First-principles data

With evGW0@r2SCAN, we obtain for Rh substituting for Y in beta-Y2Si2O7 (C2/m) (1 in 6) a calculated widest gap near the Fermi level of 5.304 eV and a calculated gap between filled and empty levels of 5.304 eV.
Experiment gives undoped Al2O5Si (Pnma) a band gap of 9.1 eV (single crystal, XPS valence edge plus core-level electron energy loss onset). Calculations on Fe incorporated on the Al sublattice (Fe_Al) (6-fold site) in sillimanite (Al₂O₅Si) (1 in 8) with HISS yield a calculated widest gap near the Fermi level of 4.909 eV, a calculated gap between filled and empty levels of 4.909 eV, a net spin moment of the cell of 5 μB and a largest spin moment on one atom of 4.245 μB.